mBJ gives Ba2LaTaO6 (space group R-3) a calculated lowest direct bandgap of 5.042 eV. PBE0 gives tetragonal Au2CaSiTe4 (space group No. 121) a calculated lowest direct bandgap of 1.780 eV. hybrid DFT (HSE06) gives monoclinic Li2BiSbS4 (space group No. 10) a calculated lowest direct bandgap of 1.717 eV. HSE12 gives tetragonal AgCuZnSiSe4 (space group No. 82) a calculated lowest direct bandgap of 2.310 eV and a hole conductivity effective mass (directional harmonic mean) of 0.400 m0. DFT (r2SCAN) gives triclinic Na2CdZn3AlGaSe8 (space group No. 1) (at the lattice parameters of Na2CdZn3AlGaS8) (remark: doubtful: this method may have relaxed the cell to another structure than the given one) a calculated lowest direct bandgap of 2.465 eV. hybrid DFT (HSE06) gives cubic Zn6ZrO8 (space group No. 225) a calculated lowest direct bandgap of 2.973 eV. HSE06+D3(BJ) gives triclinic CF5NS2 (space group No. 2) (under an applied pressure of 2 GPa) a calculated lowest direct bandgap of 4.617 eV. HSE12 predicts that rhombohedral Sn5SSe3Te (space group No. 160) has a calculated lowest direct bandgap of 0.392 eV. Experiment gives LaTaN2O (alloy, Imma) a band gap of 2.0 eV (optical measurement). DFT (LDA) predicts that orthorhombic LaTaN2O (space group No. 42) has a calculated lowest direct bandgap of 1.263 eV. As measured, unstrained Al2O3 (α, R-3c) has a band gap of 8.8 eV (direct). vdW-DF3-opt2 predicts that rhombohedral aluminum(III) oxide (space group No. 160) (ε_biax = +1.5% in the (0001) plane) has a calculated lowest direct bandgap of 3.789 eV. DFT (r2SCAN) gives trigonal Mg3HgZn4Se8 (space group No. 156) a calculated lowest direct bandgap of 1.064 eV. Experiment gives BP (F-43m) a smallest direct gap of 4.25 eV (film, photo- and electroreflectance). hybrid DFT (HSE06) predicts that zinc-blende boron monophosphide (space group No. 216) (applied [001]–[110] shear of +1.5%) has a calculated lowest direct bandgap of 4.144 eV. DFT (r2SCAN) predicts that monoclinic TiSi3O8 (space group No. 12) has a calculated lowest direct bandgap of 2.209 eV. hybrid DFT (HSE06) predicts that Ga7NP6 (space group I-4m2) has a calculated lowest direct bandgap of 1.634 eV. DFT (LDA) predicts that trigonal TiSnS4 (space group No. 164) (ε_biax = +0.75% in the (0001) plane) has a calculated lowest direct bandgap of 0.508 eV. HISS+SOC predicts that orthorhombic Pb8SSe6Te (space group No. 65) has a calculated lowest direct bandgap of 0.258 eV. hybrid DFT (HSE06) predicts that hexagonal Al5C3N (space group No. 186) (ε_biax = +2% in the (0001) plane) has a calculated lowest direct bandgap of 2.513 eV. mBEEF gives Cs2TlVSe4 (space group I-42m) (at 0.5 GPa) a calculated lowest direct bandgap of 1.969 eV. Experimentally, AgAlS2 (I-42d) has a band gap of 3.19 eV (the energy of the direct band-edge exciton, at 300 K, by thermoreflectance spectroscopy, on a single crystal). MN15-L gives chalcopyrite silver thioaluminate (uniaxial strain ε = +2% along [001]) a calculated lowest direct bandgap of 2.832 eV. Measurements on Bi2Se3 (tetradymite, R-3m) find a band gap of 0.27 eV (298 K). HSE03 predicts that Bi2Se3 (space group P-3m1) has a calculated lowest direct bandgap of 0.832 eV. DFT (LDA) predicts that monoclinic Mg3CdSSeTe2 (space group No. 8) has a calculated lowest direct bandgap of 1.356 eV. B3PW91 gives cubic aluminum orthoniobate (space group No. 216) a calculated lowest direct bandgap of 7.251 eV. WC predicts that trigonal InAl2N3 (space group No. 156) has a calculated lowest direct bandgap of 1.084 eV. DFT (r2SCAN) gives MgInGaTe2S2 (space group P1) a calculated lowest direct bandgap of 1.889 eV. As measured, InTe (tetragonal TlSe-type, I4/mcm) has a band gap of 0.4 eV (77 K, scanning tunnelling spectroscopy). HSE06+D3(BJ) gives monoclinic indium(II) telluride (space group No. 12) a calculated lowest direct bandgap of 1.333 eV. HSE06+D3(BJ) predicts that monoclinic SbAsTeSe2 (space group No. 8) has a calculated lowest direct bandgap of 0.763 eV. hybrid DFT (HSE06) predicts that monoclinic BaCF (space group No. 12) has a calculated lowest direct bandgap of 4.761 eV. r2SCANh predicts that Ti3GeO8 (space group Pmmm) (on the lattice of Sn3GeO8) has a calculated lowest direct bandgap of 2.163 eV. Experiment gives unstrained ScVO4 (I41/amd) an optical gap of 3.49 eV (77 K, lowest band of the luminescence excitation spectrum). DFT (r2SCAN) gives monoclinic scandium orthovanadate (space group No. 13) (uniaxial [010] strain of -2.4%, laterally clamped) a calculated lowest direct bandgap of 2.400 eV. N12 predicts that orthorhombic ScGa2AlN4 (space group No. 25) (uniaxial [100] strain of +3%, laterally clamped) has a calculated lowest direct bandgap of 2.873 eV. WC gives tetragonal LaPbO2Br (space group No. 107) a calculated lowest direct bandgap of 3.040 eV. hybrid DFT (HSE06) gives SrAu2GeS2Se2 (space group C2) a calculated lowest direct bandgap of 2.168 eV and a hole conductivity effective mass (directional harmonic mean) of 0.625 m0.